First-principles data

formula & symmetry & case & lab value & theory & remark & atomic volume [Å3/atom] \\
\hline
NbNi & P4/mmm & - & - & MS2 & - & 13.8 \\
Ni$_3$In$_2$Se$_2$ shandite & - & 16 GPa & - & SevenNet-0 (machine-learned potential) & - & 15.0 \\
AgCuCdSiS$_4$ & I$\bar{4}$ & - & - & Hartree-Fock & doubtful: it relaxed to a cell whose proportions differ from the given one's by over 8% & 23.9 \\
CuTaO$_3$ & R$\bar{3}$c & - & - & PBEsol+U & - & 11.0 \\
In3BiTe4 & I4/mmm & - & - & PET-OMat-S (machine-learned potential) & - & 32.8 \\
CuTeF6 & Fm-3m & - & - & DFT-PBEsol & - & 16.8 \\
NbNi3 & Pm-3n & - & NbNi3 (Pmmn): volume 12.32 Å³/atom (diffraction) & rev-vdW-DF2 & - & 12.4 \\
AlB2N3 & P3m1 & +2% biaxial strain in the (11-20) plane & - & PET-OMAD-S (machine-learned potential) & - & 7.6 \\